According to DFT (PBEsol), NiAgCu$_2$ in No. 25 has a ΔE$_f$ of 0.1 eV per atom.
According to PBE+D3(BJ), MgZn$_3$S$_2$Se$_2$ in No. 156 has a CBM effective mass of 0.16 m_e.
According to DFT (r2SCAN), Ti$_2$ZrMoC$_4$ in No. 12 (-1% biaxial strain in the (001) plane) has a DOS within ~0.2 eV of E$_F$ of 0.325 states/eV per atom, an E$_{strained}$ − E$_{unstrained}$ of 4.295 meV/atom and a ⟨σ$_∥$⟩ (tension positive) of -6.278 GPa.
According to DFT (PBEsol), Cd$_3$ZnSSe$_3$ in No. 8 (+2% biaxial strain in the (001) plane) has a longest Zn bond length in the first coordination shell of 2.479 angstrom and a strain perpendicular to the (001) plane of -2.338 %.
According to MACE-MPA-0 (machine-learned potential), LaTiAl$_2$O$_6$ in No. 155 (remark: without LO-TO splitting) has a maximum zone-center phonon frequency (no LO-TO splitting) of 770 cm-1.
At the DFT (PBEsol) level, GeHf$_3$O$_8$ in No. 5 shows a shortest O–neighbor distance in the first coordination shell of 1.745 angstrom and a longest O bond length in the first coordination shell of 1.938 angstrom.
According to DFT (PBE), NaLaTi2Se6 in P4/mmm has an average volume per atom of 25 Å³ per atom.
According to PBE+D3(BJ), ZnHgSSe in Pmm2 (remark: doubtful: the gap is so narrow that the bands may be crossed or inverted) has a calculated lowest direct bandgap of 0.138 eV.
At the DFT (PBE) level, Hg$_5$S$_3$Se$_2$ in No. 160 shows a mass density of 7.319 g/cc, a ⟨d$_{NN}$⟩ of 2.618 angstrom, an a of 4.318 angstrom, a lattice parameter c of 52.98 angstrom and an average distance from the Hg site to its 4 nearest neighbors of 2.647 angstrom.
At the PET-OMAD-S (machine-learned potential) level, SrSnO$_2$ in No. 11 shows an average volume per atom of 20 Å³ per atom.
At the DFT (PBEsol) level, Mg2CdZnO4 in P4/mmm (at 12 GPa) (remark: doubtful: the gap is so narrow that the bands may be inverted) shows a CBM effective mass of 0.23 m_e.
According to vdW-DF-C09, AgO$_4$I in No. 121 has an average volume per atom of 15 Å³ per atom. Measurements on AgO4I (I41/a) find a volume of 14.51 Å³/atom (diffraction).